crystal & space group & system & functional & remark & top optical phonon [cm⁻¹] & experiment \\
\hline
Ta2O5 & Pmmn & +1.5% biaxial strain in the (001) plane & PET-OMat-S (machine-learned potential) & doubtful: the result may have an error that comes from the set-up or the analysis; without LO-TO splitting & 769 & - \\
anatase TiO2 & - & - & PBE & without LO-TO splitting & 601 & highest zone-centre phonon = 639 cm⁻¹ (anatase, powder, Raman) \\
InGaSeTe & P-3m1 & +2% biaxial strain in the (0001) plane, other dimensions held & PBE+D3(BJ) & without LO-TO splitting & 238 & - \\
NbWS2Se2 & P3m1 & - & GFN1-xTB (tight binding) & doubtful: it relaxed to a cell whose proportions differ from the given one's by over 8%; without LO-TO splitting & 403 & - \\
SnO & - & sheet & PBE+D3(BJ) & without LO-TO splitting & 585 & - \\
Sr2Pt5Zn5 & Amm2 & - & PET-OMAD-S (machine-learned potential) & without LO-TO splitting & 248 & - \\
LiAu7O4 & C2/m & - & SevenNet-l3i5 (machine-learned potential) & without LO-TO splitting & 652 & - \\
MoHfN2 & P-3m1 & - & SevenNet-0 (machine-learned potential) & without LO-TO splitting & 656 & - \\
4H-ZnS & P63mc & -0.8% biaxial strain in the (0001) plane & Stillinger-Weber (force field) & without LO-TO splitting & 478 & unstrained ZnS (F-43m): highest zone-centre phonon = 277 cm⁻¹ (Raman scattering at room temperature) \\
InGa3Te2Se2 & P3m1 & - & PET-OMat-S+D3(BJ) (machine-learned potential) & without LO-TO splitting & 278 & - \\
InB3P4 & P-43m & - & PBEsol & without LO-TO splitting & 644 & - \\
rock-salt TiC & Fm-3m & +0.75% biaxial strain in the (001) plane & MEAM (force field) & without LO-TO splitting & 712 & - \\
Mg2PBr & P-6m2 & - & MACE-MPA-0+D3(BJ) (machine-learned potential) & without LO-TO splitting & 301 & - \\
Ga2TeSe & R3m & -2% biaxial strain in the (0001) plane & SevenNet-0+D3(BJ) (machine-learned potential) & without LO-TO splitting & 284 & - \\
HfB2 & P6/mmm & on the lattice of TaB2 & PBE & without LO-TO splitting & 849 & - \\
MgZnO2 & I-42d & +0.5% biaxial strain in the (100) plane & PBEsol & without LO-TO splitting & 544 & - \\